sodium platinum oxide Na₂PtO₂ (Immm), (001) biaxial strain, ε = +2.4% | PET-OMAD-S (machine-learned potential) | volume: 14.0 Å3/atom; vs experiment: unstrained Na2PtO2 (Immm): volume = 13.71 Å³/atom (diffraction)
TiSi (Cmmm), -3% biaxial strain in the (001) plane | optB88-vdW | volume: 14.2 Å3/atom
WReMoNbS₈ (Pmm2) | PBE+D3(BJ) | volume: 17.2 Å3/atom
cobalt nickel silicide CoNiSi₂ (Pmn2₁) | PBEsol | volume: 11.6 Å3/atom